Calculated properties

We ran r²SCAN on PtSiS (P213) and found that its high-frequency dielectric constant is 14.26, its frequency of the lowest Γ-point optical mode is 121 cm⁻¹, its maximum zone-center phonon frequency with LO-TO splitting is 456 cm⁻¹ and its Pekar factor 1/ε_∞ − 1/ε_0 is 0.0162.

When orthorhombic HgCaK2 (Pbcm, #57) is calculated with r2SCAN+rVV10, from the optical spectrum, the free-carrier plasma energy is 3.09 eV.

When monoclinic NaBr2ClO2 (C2, #5) (gap: HSE06, wavelength: 589, thickness: 500) is calculated with an independent-particle absorption spectrum (r2SCAN, shifted to HSE06's gap), the calculated offset of the absorption edge above E_g is 0.02 eV, the variation of the optical absorption onset with polarisation is 0.11 eV, the absorption coefficient at 589 nm is 0.00 per μm, the photovoltaic efficiency limit for an absorber thickness of 500 nm is 7.4 %, the n(589 nm) is 2.09 and the birefringence at 589 nm is 1.341.

When K2Cd(TeO3)2 (R-3m) is calculated with r2SCANh, the cell volume per atom is 17.8 Å3/atom.

When tetragonal AuMn2RbAs2 (I4/mmm, #139) is calculated with r2SCAN+rVV10, the electron density-of-states effective mass is 0.33 m0, the minimum directional electron effective mass is 0.25 m0, the electron effective mass in the heaviest direction is 0.72 m0, the interband spacing to the next-higher band at the electron band edge is 1.28 eV, the hole density-of-states effective mass is 1.18 m0 and the smallest principal effective mass of holes is 0.44 m0.

When K2Cu2Te5 (Cmcm) is calculated with r2SCAN+rVV10, the D_calc is 5.37 g/cm³, the energy relative to competing phases is 7 meV atom⁻¹ and the energy of cohesion is 3.02 eV atom⁻¹.

When trigonal HfLi2I6 (P-31m, #162) is calculated with DD-r2SCANH with spin-orbit coupling, the calculated electronic band gap is 2.88 eV.

We ran r2SCAN with spin-orbit coupling on triclinic Zn5SbTe3Br (P1, #1) and found that its r2SCAN valence-band split-off energy is 0.653 eV, its valence-band-edge spin splitting calculated with r²SCAN is 4 meV, its Rashba parameter at the VBM (r2SCAN) is 0.17 eV Å, its r2SCAN share of the spin texture along one axis near the VBM is 97 % and its overall proportion of VBM spin polarization along one axis from r2SCAN is 96 %.

When cubic GaAuMg2 (Fm-3m, #225) is calculated with r2SCAN, for the best-conducting or the mean polarisation, the energy of the lowest-lying plasmon mode for the most conducting or the mean polarization is 12.34 eV.

When tetragonal AlNb6Te (P4/nmm, #129) is calculated with r²SCAN, the D_calc is 7.67 g/cm³, the energy relative to competing phases is 49 meV atom⁻¹, the energy of cohesion is 5.77 eV atom⁻¹ and the density of states at the Fermi level is 0.63 per eV per atom.

When trigonal Be2NaK3F8 (P-3m1, #164) is calculated with r2SCAN, of the electrons alone, at long wavelengths, the birefringence Δn is 0.007 and the n is 1.381.

We ran r2SCAN+rVV10 with independent particles and HSE06's gap on trigonal GaSe (P-3m1, #164) and found that its ion-clamped dielectric constant within the independent-particle approximation (IPA) is 7.18, its variation of the optical absorption onset with polarisation is 1.27 eV, its photovoltaic efficiency limit for an absorber thickness of 500 nm is 20.8 % and its absorption coefficient at 589 nm is 1.23 per μm. When GaSe (phase not stated) is measured, the electronic permittivity is 6.55.

When Fe3Si (Pm-3m) is calculated with r²SCAN, the transport spin polarisation P_t is 60 %, the ω_p,min over all directions is 5.58 eV, the maximum directional plasma frequency ω_p,max is 5.58 eV, the product of bulk resistivity and electron mean free path is 9.2 10⁻¹⁶ Ω m², the product of bulk resistivity and mean free path along the most favourable axis is 9.2 10⁻¹⁶ Ω m² and the ρ × λ (worst-case axis) is 9.2 10⁻¹⁶ Ω m².

When rhombohedral BiFrF6 (R-3, #148) is calculated with HSE, the calculated electronic band gap is 5.14 eV.

When Lu2AsBr2 (P-3m1) is calculated with GGA-PBEsol, the phonon-limited TCR at 300 K is 0.35 % per K.

We ran r²SCAN on tetragonal Li3ClF2 (I4/mmm, #139) and found that its ⁷Li NQR frequency is 0.076 MHz and its lithium-7 quadrupolar coupling is 0.151 MHz.

When hexagonal SnHgBa (P6_3mc, #186) is calculated with r2SCAN+rVV10, the enthalpy of formation is -0.72 eV atom⁻¹.

We ran r²SCAN on orthorhombic HgSiSe3 (C222_1, #20) and found that its calculated electronic band gap is 1.54 eV.

When PtPo2 (P-3m1) is calculated with linear response in PBEsol, the λ_ep is 0.39.

When zinc-blende BeSe (F-43m, #216) is calculated with r2SCAN+rVV10, the D_calc is 4.26 g/cm³, the energy relative to competing phases is -942 meV atom⁻¹ and the energy of cohesion is 4.23 eV atom⁻¹. Measurements on it find a density of 4.315 g/cm³ (sphalerite) and a cohesive energy of 725 kJ/mol, or 3.76 eV per atom (heats of formation).

We ran r2SCAN+rVV10 on Rb2BeSe2 (Ibam) and found that its lowest optical phonon frequency is 61 cm⁻¹, its maximum zone-center phonon frequency with LO-TO splitting is 477 cm⁻¹ and its total width of the hyperbolic bands is 139 cm⁻¹.

We ran GGA-PBEsol on monoclinic TiBa2O4 (C2/m, #12) and found that its cell volume per atom is 17.2 Å3/atom. Experiment gives TiBa2O4 (P21/c) a volume of 17.61 Å³/atom (diffraction).

We ran HSE on hexagonal TlPbCO3F (P-6m2, #187) and found that its calculated min. direct gap is 3.95 eV.

We ran HSE06 with spin-orbit coupling on orthorhombic AlOI (Pca2_1, #29) and found that its difference between the direct and fundamental band gaps (HSE06+SOC) is 0.00 eV and its HSE06 energy gap without minus with spin-orbit interaction is 0.22 eV.